Computed values

We ran M06 on stibnite-type Bi<sub>2</sub>S<sub>3</sub> (-3% axial strain along [001] at fixed cross-section) and found that its calculated direct gap E<sub>g</sub>,dir is 2.749 eV. In experiments on Bi2S3 (Pnma), the smallest direct gap is 1.7 eV (electrodeposited film).

When CH<sub>3</sub>Cl in P2<sub>1</sub>/c, #14 is calculated with HISS+SOC, the calculated direct gap E<sub>g</sub>,dir is 7.685 eV and the hole effective mass m<sub>h</sub>* harmonically averaged over directions is 2.817 m₀.

When Ba<sub>2</sub>PbSn<sub>2</sub>O<sub>7</sub> in I4/mmm, #139 (under 10 GPa) is calculated with rSCAN, the calculated direct gap E<sub>g</sub>,dir is 3.885 eV.

When C<sub>10</sub>H<sub>24</sub>As<sub>2</sub>O<sub>4</sub> in C2/m, #12 is calculated with HSE06+D3(BJ), the calculated direct gap E<sub>g</sub>,dir is 4.885 eV.

When C<sub>10</sub>H<sub>4</sub>Br<sub>2</sub>N<sub>4</sub>S<sub>4</sub> in P2<sub>1</sub>/c, #14 is calculated with r2SCAN+D4, the calculated direct gap E<sub>g</sub>,dir is 1.431 eV.

We ran r2SCAN0 on RbCuF<sub>6</sub> in R-3, #148 and found that its calculated direct gap E<sub>g</sub>,dir is 3.778 eV.

When SiS2 in P21/c (on the lattice of GeS2) is calculated with HSE06, the calculated direct gap E<sub>g</sub>,dir is 3.930 eV.

When Na<sub>3</sub>Mn<sub>2</sub>BiO<sub>6</sub> in C2/m, #12 is calculated with HSE06, the calculated direct gap E<sub>g</sub>,dir is 2.421 eV and the largest atomic spin magnetic moment is 3.748 μ_B.

When K<sub>2</sub>CdZnF<sub>6</sub> in Fm-3m, #225 is calculated with MN12-SX, the calculated direct gap E<sub>g</sub>,dir is 5.364 eV.

We ran HSE06 on CaSbNO2 in I4/mcm and found that its calculated direct gap E<sub>g</sub>,dir is 0.914 eV.

We ran r2SCAN on spinel CdAl<sub>2</sub>O<sub>4</sub> (under 4 GPa) and found that its calculated direct gap E<sub>g</sub>,dir is 3.517 eV.

We ran HSE06 on β-Lu<sub>2</sub>Si<sub>2</sub>O<sub>7</sub> (under 3 GPa) and found that its calculated direct gap E<sub>g</sub>,dir is 6.579 eV and its hole effective mass m<sub>h</sub>* harmonically averaged over directions is 2.444 m₀. In the lab, Lu2Si2O7 (C2/m) at ambient pressure shows an optical gap of 7.15 eV (10 K, exciton peak in synchrotron VUV luminescence excitation).

We ran HSEsol on Zn<sub>3</sub>Hg<sub>5</sub>Se<sub>4</sub>Te<sub>4</sub> in P3m1, #156 (Cm chemical order, 50% hetero-pairs) and found that its calculated direct gap E<sub>g</sub>,dir is 0.226 eV.

When C<sub>26</sub>H<sub>18</sub>Se<sub>2</sub> in P-1, #2 (under 0.5 GPa) is calculated with HSE06+D3(BJ), the calculated direct gap E<sub>g</sub>,dir is 2.657 eV.

We ran DSH on C<sub>32</sub>H<sub>26</sub>N<sub>2</sub>O<sub>4</sub> in P-1, #2 and found that its calculated direct gap E<sub>g</sub>,dir is 1.941 eV.

When n-butane (C<sub>4</sub>H<sub>10</sub>) is calculated with r2SCAN+D3(BJ), the calculated direct gap E<sub>g</sub>,dir is 7.625 eV.

We ran PBEsol on BaSi7P10 in P1 (+0.8% biaxial strain in the (001) plane) and found that its calculated direct gap E<sub>g</sub>,dir is 0.678 eV.

When B-Ta<sub>2</sub>O<sub>5</sub> is calculated with CAM-B3LYP, the calculated direct gap E<sub>g</sub>,dir is 8.028 eV. In experiments on Ta2O5 (Amm2), the band gap is 4.0 eV (powder, diffuse reflectance).

We ran revTPSS on brownmillerite Ba<sub>2</sub>In<sub>2</sub>O<sub>5</sub> (biaxial ε<sub>∥</sub> = +1%, (001) plane) and found that its calculated direct gap E<sub>g</sub>,dir is 0.948 eV. In the lab, Ba2In2O5 (Ima2) shows an optical gap of 2.94 eV (at an unstated temperature, by diffuse reflectance spectroscopy, on a polycrystal).

We ran evGW0@r2SCAN on Li<sub>2</sub>SrPH in Cmcm, #63 and found that its calculated direct gap E<sub>g</sub>,dir is 3.031 eV.

When Ta<sub>3</sub>SBr<sub>7</sub> in Cm, #8 (uniaxially strained by -1.5% along [010]) is calculated with HSE12, the calculated direct gap E<sub>g</sub>,dir is 1.920 eV and the median energy of optical excitations is 6.948 eV.

We ran HSE06 on stannite-type Cu<sub>2</sub>CdSnTe<sub>4</sub> (biaxial ε<sub>∥</sub> = -1.2%, (110) plane) and found that its calculated direct gap E<sub>g</sub>,dir is 0.651 eV.

When C<sub>4</sub>HN<sub>5</sub> in P2<sub>1</sub>/c, #14 (uniaxially strained by +1.5% along [100]) is calculated with DD-RSH-CAM, the calculated direct gap E<sub>g</sub>,dir is 7.085 eV.

We ran HSE06 on Li<sub>2</sub>SiSe<sub>3</sub> in Cc, #9 and found that its calculated direct gap E<sub>g</sub>,dir is 3.617 eV.